Formula & Symmetry & Case & Theory & Remark & Result & experiment \\
\hline
SrCaRu2O6 & I-42m & uniaxially strained by -3% along [100] & DFT-PBE & - & theoretical electronic band gap 0.00 eV & - \\
Y2InGaO6 & R3 & - & MACE-MPA-0 (machine-learned potential) & - & incompressibility 148 GPa & - \\
Sr2ScNbO6 & I4/mmm & - & DFT-PBE & doubtful & hole effective mass (harmonic mean over directions) 1.315 m_e & - \\
ScBN2 & Cm & - & rev-vdW-DF2 & - & conduction-band effective mass 0.84 m_e & - \\
Mg4In2SbAs & P4/mmm & - & LAK & doubtful & density of states within about 0.2 eV of the Fermi energy 0.395 states/eV per atom & - \\
MoN & P6_3/mmc & -1.5% isotropic strain within the (0001) plane & DFT (LDA) & - & density of states within about 0.2 eV of the Fermi energy 0.396 states/eV per atom & - \\
AlVO2Se2 & P-6m2 & - & LDA+U & - & largest atomic spin magnetic moment 1.131 Bohr magnetons & - \\
CdHg2Se3 & P3m1 & - & DFT-PBEsol & - & lattice parameter a 4.333 angstrom; c lattice constant 10.59 angstrom; volumetric mass density 7.237 g/cm3; mean nearest-neighbor separation 2.649 angstrom & - \\
coesite (SiO2) & - & -4.5% isotropic strain within the (001) plane & optB88-vdW & - & theoretical E_g (direct) 6.229 eV & unstrained SiO2 (P42/mnm): optical gap 8.75 eV (single crystal, 290 K, optical absorption threshold) \\
Eu5Ni2B6 & R-3m & - & PBE+U & - & lattice parameter a 5.505 angstrom; c lattice constant 25.77 angstrom & - \\
Hf2ZrNbO8 & Pmm2 & - & PET-OMAD-S (machine-learned potential) & - & cell volume per atom 10.8 A^3/atom & - \\
Cd4HgSe2Te3 & Imm2 & -1% isotropic strain within the (100) plane & PET-OMat-S+D3(BJ) (machine-learned potential) & - & cell volume per atom 32.0 A^3/atom & - \\
SrCaNb2O6 & Fm-3m & - & DFT-PBEsol & - & density of states within about 0.2 eV of the Fermi energy 0.233 states/eV per atom; Voigt–Reuss–Hill shear modulus 77.66 GPa; VRH Young's modulus 205.2 GPa; C11 388.2 GPa; C12 92.76 GPa; C44 48.97 GPa & - \\
W2Mo2S5Se3 & - & two-dimensional crystal & DFT-r2SCAN & - & lattice parameter a 3.234 angstrom; b 11.20 angstrom; mean nearest-neighbor separation 2.435 angstrom; z_max − z_min of the atomic positions 3.307 angstrom; shortest Se–X distance (X in the first shell) 2.523 angstrom; d_max from Se to its first coordination shell 2.534 angstrom & - \\
Ge2SnSiO8 & Pmmm & - & DFT-r2SCAN & - & conduction-band effective mass 0.27 m_e & - \\
ZrTa2N3 & C2/m & - & DFT-PBE & - & shortest Zr–X distance (X in the first shell) 2.254 angstrom; d_max from Zr to its first coordination shell 2.285 angstrom & - \\
Cu2CoSnS4 & Fmm2 & +2% uniaxial strain along [001] & PBE+U & - & largest atomic spin magnetic moment 2.405 Bohr magnetons & - \\
ScGa3O6 & P-3m1 & - & HSEsol & - & theoretical electronic band gap 4.04 eV & - \\
VSnS2Se2 & P3m1 & -1.6% isotropic strain within the (0001) plane & PBE+D3(BJ) & - & cell volume per atom 20.7 A^3/atom & - \\
MgIr2Sn & Fm-3m & - & DFT-PBEsol & - & density of states within about 0.2 eV of the Fermi energy 0.469 states/eV per atom; Fermi-surface average of v_F 3.360 10⁵ m/s & - \\
Mn2Fe5 & R-3m & uniaxially strained by +4.5% along [0001] & DFT-PBE & doubtful & lattice parameter a 2.429 angstrom; c lattice constant 43.91 angstrom; volumetric mass density 8.639 g/cm3; mean nearest-neighbor separation 2.429 angstrom; shortest Fe–X distance (X in the first shell) 2.429 angstrom; d_max from Fe to its first coordination shell 2.529 angstrom & - \\
ZnCd5Te6 & P31m & +2% isotropic strain within the (0001) plane & Stillinger-Weber (force field) & - & ΔE vs. the undeformed cell 6.732 meV/atom; average in-plane stress (tensile positive) 1.619 GPa & - \\
InScN2 & P3m1 & - & GW (G0W0 from PBE) & - & theoretical E_g (direct) 2.182 eV & - \\
ScGaAlN3 & P3m1 & - & DFT-PBE & - & cell volume per atom 9.9 A^3/atom & - \\